Q: What does HSE06@PBE give for HfSi2O6 [C222]?
A: The calculated Eg is 6.75 eV.

Task: estimate the PBEsol result for EuPd2Si2 [I4/mmm, #139].
Answer: calculated Eg 0.00 eV

Q: What does GW (G0W0 from LDA) give for NaNbO3 [Amm2]?
A: The calculated Eg is 3.61 eV.
Experimentally, NaNbO3 (Pbcm) has a band gap of 3.48 eV.

Task: estimate the RPBE result for Co3IrSi8 [C2/m, #12].
Answer: calculated Eg 0.00 eV

Task: estimate the HSE06@PBE result for Ba3CdTa2O9 [P-3m1, #164].
Answer: calculated Eg 5.26 eV

Task: estimate the r2SCAN result for K4HgP2 [R-3m, #166].
Answer: calculated Eg 1.30 eV

Task: estimate the GW (G0W0 from PBE) result for zinc-blende AlP [F-43m] (+1.2% biaxial strain in the (110) plane).
Answer: calculated Eg 2.32 eV
Measurements on unstrained AlP (cubic, F-43m) find a band gap of 2.42 eV.

Q: What does GW (G0W0 from PBE) give for InAlN2 [P3m1] (+1% biaxial strain in the (0001) plane)?
A: The calculated Eg is 1.54 eV.
In the lab, Al0.5In0.5N (alloy, wurtzite, P63mc) shows an optical gap of 2.56 eV (film, sputtered on sapphire, degenerate n-type 10^20-10^21 cm-3, Burstein-Moss shifted).

Task: estimate the LDA result for NbWS4 [Cm, #8] (-1% (100) biaxial strain).
Answer: calculated Eg 0.00 eV

Q: What does PBEsol give for Li4TaBiNb2O12 [R3] (+1.5% uniaxial strain along [0001])?
A: The calculated Eg is 1.90 eV.

Q: What does HSE06 give for Ta2NbVO10 [Pm, #6] (at 4.5 GPa)?
A: The calculated Eg is 2.78 eV.

Task: estimate the r²SCANh result for Sc2InGaSe6 [R3].
Answer: calculated Eg 1.20 eV

Q: What does HSE06@PBE give for BaSrPb2O6 [Pmma] (Pmma order with 33% unlike pairs)?
A: The calculated Eg is 0.80 eV.

Task: estimate the LDA result for ZrTi2N3 [P-3m1] (at 5 GPa).
Answer: calculated Eg 0.00 eV

Task: estimate the HSE06@PBE result for ordered In0.5Ga0.5N [P3m1, #156].
Answer: calculated Eg 1.34 eV
When In0.5Ga0.5N (alloy, wurtzite, P63mc) is measured, the band gap is 1.75 eV (film, 295 K, optical absorption).

Q: What does PBEsol give for ZrNbCSi [R3m, #160] (at the lattice parameters of TiNbCSi)?
A: The calculated Eg is 0.00 eV.

Q: What does LDA give for zinc-blende CdS [F-43m] (-0.5% biaxial strain in the (001) plane)?
A: The calculated Eg is 0.90 eV.
In the lab, unstrained CdS (sphalerite, F-43m) shows a band gap of 2.42 eV (298 K).

Task: estimate the PBEsol result for an ultrathin sheet of Sn3Se5S (in-plane strain: -1%, biaxial).
Answer: calculated Eg 0.79 eV

Q: What does HSE06@PBE give for ordered In0.125Al0.875N [Cmmm, #65]?
A: The calculated Eg is 5.11 eV.

Task: estimate the SCAN result for Nb4C2PS [P-6m2, #187] ((0001)-plane biaxial strain: +2.4%, cell clamped out of plane).
Answer: calculated Eg 0.00 eV

Task: estimate the PBEsol+SOC result for an ultrathin sheet of Pt3Te2 (in-plane strain: +1%, biaxial).
Answer: calculated Eg 0.00 eV

Q: What does LDA give for rutile SnO2 [P42/mnm] (at 12 GPa)?
A: The calculated Eg is 1.72 eV.
When SnO2 (rutile, P42/mnm) at ambient pressure is measured, the band gap is 3.5 eV.

Task: estimate the PBE0@PBE result for BaPbHf2O6 [P4/mmm, #123].
Answer: calculated Eg 5.62 eV

Task: estimate the HSE06@PBE result for MgCd4Te5 [Imm2].
Answer: calculated Eg 1.57 eV

Task: estimate the PBE result for K3NbO8 [I-42m, #121] (at the lattice parameters of Rb3NbO8).
Answer: calculated Eg 2.76 eV

Task: estimate the PBE result for rhombohedral perovskite KNbO3.
Answer: calculated Eg 2.19 eV

Task: estimate the PBE+D3(BJ) result for CuAlAsBr [I212121] (+0.8% biaxial strain in the (001) plane).
Answer: calculated Eg 1.04 eV

Task: estimate the LDA result for GeSi2 [P3m1, #156] (remark: doubtful: the gap is so narrow that the bands may be crossed or inverted).
Answer: calculated Eg 0.05 eV

Q: What does revPBE give for Fe2Ga [Cmmm]?
A: The calculated Eg is 0.00 eV.

Task: estimate the PBEsol result for ordered Al1.5Ga0.5O3 [R3, #146].
Answer: calculated Eg 4.85 eV
In the lab, Al1.5Ga0.5O3 (alloy, R-3c) shows a band gap of 7.88 eV (film, XPS energy-loss onset).

Task: estimate the HSE06@PBE result for InGaSeTe [P3m1].
Answer: calculated Eg 0.83 eV

Q: What does PBE give for cubic SrHfO3 [Pm-3m]?
A: The calculated Eg is 3.78 eV.
In experiments on SrHfO3 (Pm-3m), the band gap is 6.1 eV (cubic perovskite).